- KInO$_2$ (P6$_3$/mmc): SevenNet-0 (machine-learned potential) (remark: without LO-TO splitting) highest Γ-point phonon frequency 466 1/cm
- pyrite PtN$_2$, uniaxial ε_[001] = +1.5%, ε$_⊥$ = 0: PBEsol (remark: without LO-TO splitting) highest Γ-point phonon frequency 901 1/cm [expt.: unstrained PtN2 (Pa-3): highest zone-centre phonon = 891 cm⁻¹ (Raman)]
- Sc$_3$AsS$_2$Se$_4$ (Cm): HSE06+D3(BJ) (remark: without LO-TO splitting) highest Γ-point phonon frequency 343 1/cm
- ordered Ga$_{0.2}$Al$_{0.8}$P$_{0.8}$As$_{0.2}$ (R3m): PBEsol (remark: without LO-TO splitting) highest Γ-point phonon frequency 455 1/cm
- ordered Hf$_{0.5}$Ti$_{0.5}$SiC$_2$ (P3m1): PET-MAD-S 1.6+D3(BJ) (machine-learned potential) (remark: without LO-TO splitting) highest Γ-point phonon frequency 856 1/cm
- ordered Hg$_{0.25}$Zn$_{0.75}$Se (P-43m), same cell size and shape as HgZn$_3$S$_4$: PET-OMAD-S (machine-learned potential) (remark: without LO-TO splitting) highest Γ-point phonon frequency 281 1/cm
- Pd$_2$CuZn$_5$ (I4/mmm): PBEsol (remark: without LO-TO splitting) highest Γ-point phonon frequency 232 1/cm
- FeSi2 (Fm-3m), +3.6% biaxial strain in the (001) plane: r2SCAN (remark: without LO-TO splitting) highest Γ-point phonon frequency 351 1/cm
- KIF$_2$ (P6$_3$/mmc), (10-10) in-plane biaxial strain of +1.5%: HSE06 (remark: without LO-TO splitting) highest Γ-point phonon frequency 472 1/cm
- Mg$_2$Pd$_3$Zn (P4/mmm): PBEsol (remark: without LO-TO splitting) highest Γ-point phonon frequency 294 1/cm
- ordered Ba$_{0.8}$Ca$_{0.2}$Te (I4/mmm): r2SCAN (remark: without LO-TO splitting) highest Γ-point phonon frequency 165 1/cm
- NbTaV (Imma): r2SCAN (remark: without LO-TO splitting) highest Γ-point phonon frequency 330 1/cm